Computed values

- hexagonal GaInO₃ (P6₃/mmc, no. 194), under uniaxial strain of -0.75% in the [112̄0] direction: DFT (LDA) V/N 11.4 Å³ per atom [experiment: unstrained GaInO3 (P63/mmc): volume 11.42 Å³/atom (diffraction)]
- Ta₂Ge₃ (I4/mmm, no. 139): r2SCAN+SOC V/N 16.3 Å³ per atom
- Hg₂Cd₂MgSe₅ (I4̄m2, no. 119), under uniaxial strain of -1.2% in the [110] direction: HISS V/N 28.1 Å³ per atom
- Ga₃AlS₂Te₄ (P1, no. 1): DFT-r2SCAN V/N 29.4 Å³ per atom
- InGaSb₂Te₆ (Imm2, no. 44): DFT-PBEsol V/N 29.4 Å³ per atom
- Cu₃Rh₂ (I4/mmm, no. 139): PET-OMat-S (machine-learned potential) V/N 12.9 Å³ per atom
- hexagonal-diamond Ge: PET-OMAD-S (machine-learned potential) V/N 22.8 Å³ per atom [experiment: Ge (Fd-3m): volume 22.64 Å³/atom (298 K, diffraction)]
- HgCd₃SSe₃ (Amm2, no. 38): DFT-r2SCAN V/N 28.1 Å³ per atom
- CuZn₄Si (P4/mmm, no. 123): DFT-r2SCAN V/N 15.8 Å³ per atom
- Sr3CaZn2 (P4/mmm): DFT-PBEsol V/N 33.7 Å³ per atom
- NbTiSe₄ (P2/m, no. 10), (001) biaxial strain, ε = +2%: r2SCAN+rVV10 V/N 22.7 Å³ per atom
- Pd₂CaAs₄ (I4/mmm, no. 139): rev-vdW-DF2 V/N 23.5 Å³ per atom
- CaAgZnSi2 (I-4m2), -1.5% biaxial strain in the (001) plane: HSEsol V/N 17.7 Å³ per atom
- Hf3ZrMo6Cr2 (R3m): MACE-MPA-0 (machine-learned potential) V/N 17.3 Å³ per atom
- MnFe2Al3 (P4/mmm): MACE-MPA-0 (machine-learned potential) V/N 12.2 Å³ per atom
- Mg₅Se₄Te (R3m, no. 160): r2SCAN-L V/N 27.3 Å³ per atom
- HgCdSeTe (P3m1, no. 156): DFT-PBEsol V/N 31.5 Å³ per atom
- SnSi₃ (R3̄m, no. 166): CHGNet 0.3.0 (machine-learned potential) V/N 23.9 Å³ per atom
- ZrGe₃Si₂N₈ (R3̄m, no. 166): MS0 V/N 10.1 Å³ per atom
- Mg5SeTe4 (I-4m2), -1% biaxial strain in the (001) plane: PET-OMAD-S (machine-learned potential) V/N 31.6 Å³ per atom
- Zn₄BeMgS₆ (P3m1, no. 156): DFT-r2SCAN V/N 19.2 Å³ per atom
- Nb₃HfCN₂ (Imm2, no. 44): r2SCAN+SOC V/N 12.5 Å³ per atom
- Pt₂La₂O₃N (Fmmm, no. 69): DFT-r2SCAN V/N 14.6 Å³ per atom
- Sr₆S₅Se (C2/m, no. 12): PET-OMAD-S (machine-learned potential) V/N 27.1 Å³ per atom
- RbMgAuSe2 (Cmme): DFT-r2SCAN V/N 28.6 Å³ per atom
- Mo₄S₇Se (Cm, no. 8): optPBE-vdW V/N 19.2 Å³ per atom
- AlCuAg₂ (Pmmm, no. 47): DFT-PBEsol V/N 14.9 Å³ per atom
- wurtzite AlAs (P6₃mc, no. 186), under uniaxial strain of -3.6% in the [0001] direction: DFT-r2SCAN V/N 22.4 Å³ per atom [experiment: unstrained AlAs (F-43m): volume 22.67 Å³/atom (diffraction)]
- BeCdSe2 (P-4m2), -0.5% biaxial strain in the (001) plane: PET-MAD-S 1.6+D3(BJ) (machine-learned potential) V/N 21.9 Å³ per atom
- Zn₂Cd₂Se₃Te (Pm, no. 6): Stillinger-Weber (force field) V/N 26.6 Å³ per atom
- Ta2Mn2Ir3Rh (Fmmm): DFT-HSE06 V/N 15.0 Å³ per atom
- Au₂Ti₂C (R3̄m, no. 166): MACE-MPA-0 (machine-learned potential) V/N 15.0 Å³ per atom